Computed values

## wurtzite AlN
HSE06 results
calculated band gap Eg: 5.6 eV
lab value: band gap 6.0 eV (hexagonal)

## InGa4Sb5 (No. 44)
LC-ωPBE results
calculated band gap Eg: 4.6 eV

## tetragonal SrMoO4, +3% (100) biaxial strain
PET-MAD-S 1.6 (machine-learned potential) results
volume: 15 Å3/atom
lab value: unstrained SrMoO4 (I41/a): volume 14.55 Å³/atom (diffraction)

## Pb3CaTe4 (Cmmm)
PBEsol results
volume: 33 Å3/atom

## Co3PtGeSi3 (No. 146)
r²SCAN results
volume: 12 Å3/atom

## TaTiSi2 (No. 31)
LAK results
density of electronic states g(E) within roughly 0.2 eV on either side of the Fermi level: 0.463 states/eV per atom

## CaPdRhP2 (I-4m2)
HSE06 results
volume: 16 Å3/atom

## Cd4SrO5 (No. 87)
PBEsol results
formation energy per atom: -1.4 eV atom⁻¹

## W2ZnO4 (No. 227), under biaxial strain of -2.25% in the (111) plane, other dimensions fixed
HSE06 results
calculated band gap Eg: 0.0 eV

## Mg2Zr2Ag (No. 139)
r²SCAN results
formation energy per atom: -0.1 eV atom⁻¹

## La2FeZnO6 (No. 148), at p = 5 GPa
PBEsol+SOC results
calculated band gap Eg: 0.0 eV

## Zr2TiS5Se (No. 8)
HSE06 results
calculated lowest direct bandgap: 1.277 eV